Computed values

HfSe₂Te₂V (P-6m2, No. 187) by optB88-vdW -> density of states N(E) averaged over approximately EF ± 0.2 eV 0.540 states/eV per atom, electron spin polarization in an energy window around EF 19.16 %, highest spin magnetic moment among all atomic sites 1.201 μ_B
TiTa2Nb3 (P4/mmm) by r2SCAN -> density of states N(E) averaged over approximately EF ± 0.2 eV 1.627 states/eV per atom
CuHfSi₂ (P4/nmm, No. 129), +1.2% biaxial strain in the (001) plane by r2SCAN+SOC -> density of states N(E) averaged over approximately EF ± 0.2 eV 0.391 states/eV per atom, strain energy per atom 3.336 meV/atom, average in-plane stress (tensile positive) 2.829 GPa
Au₂BIn₂ (Immm, No. 71) by OFR2 -> density of states N(E) averaged over approximately EF ± 0.2 eV 0.299 states/eV per atom
Ir (iridium), -2.25% uniaxial strain along [111] by MGGAC -> density of states N(E) averaged over approximately EF ± 0.2 eV 0.878 states/eV per atom, average band velocity magnitude at EF 8.031 10⁵ m/s, direction-averaged Drude plasma frequency 10.67 eV, unscreened plasma energy in the basal plane 10.65 eV, unscreened plasma frequency along c 10.71 eV, mean ρ0 × λ over crystal directions 3.789 10⁻¹⁶ Ω m²; vs experimental value: Ir (Fm-3m): product of resistivity and mean free path 3.8 10⁻¹⁶ Ω m² (film, 295 K, by Fuchs' model, Fuchs-Sondheimer fit of resistivity against thickness)
La₂MgNZn (P4/mmm, No. 123) by HISS -> density of states N(E) averaged over approximately EF ± 0.2 eV 0.549 states/eV per atom
Au₂InPt (P4/mmm, No. 123) by LDA -> density of states N(E) averaged over approximately EF ± 0.2 eV 0.488 states/eV per atom, average band velocity magnitude at EF 6.334 10⁵ m/s
hafnium indium carbide MAX phase, at 4 GPa by TPSS -> density of states N(E) averaged over approximately EF ± 0.2 eV 0.243 states/eV per atom
TiTe₂ (titanium ditelluride) (P6₃mc, No. 186) by HSE06+D3(BJ) -> density of states N(E) averaged over approximately EF ± 0.2 eV 0.343 states/eV per atom
Al₅CaRh (P4/mmm, No. 123) by LDA -> density of states N(E) averaged over approximately EF ± 0.2 eV 0.320 states/eV per atom
C₂Sc₃ (P-3m1, No. 164), at 5 GPa by HSE06 -> density of states N(E) averaged over approximately EF ± 0.2 eV 0.287 states/eV per atom
hexagonal vanadium disilicide, -1.2% uniaxial strain along [11-20] by PBEsol -> density of states N(E) averaged over approximately EF ± 0.2 eV 0.592 states/eV per atom, strain energy per atom 2.224 meV/atom, axial stress under uniaxial loading (tensile positive) -4.743 GPa
YPd2Al (P63/mmc), +2.25% shear strain between [11-20] and [1-100] by r2SCAN -> density of states N(E) averaged over approximately EF ± 0.2 eV 0.547 states/eV per atom, strain energy per atom 0.979 meV/atom, shear stress 0.756 GPa
tetragonal IrV, +1.8% shear strain between [110] and [001] by PBEsol+D3(BJ)-ATM -> density of states N(E) averaged over approximately EF ± 0.2 eV 1.050 states/eV per atom, average band velocity magnitude at EF 4.619 10⁵ m/s, strain energy per atom 2.417 meV/atom, shear stress 3.256 GPa
Nb₄Ni (Fmmm, No. 69), at 4 GPa by optB86b-vdW -> density of states N(E) averaged over approximately EF ± 0.2 eV 0.975 states/eV per atom
InRu₂Y₃ (P4/mmm, No. 123), -1% biaxial strain in the (110) plane by PBEsol -> density of states N(E) averaged over approximately EF ± 0.2 eV 0.532 states/eV per atom, strain energy per atom 1.814 meV/atom, average in-plane stress (tensile positive) -1.427 GPa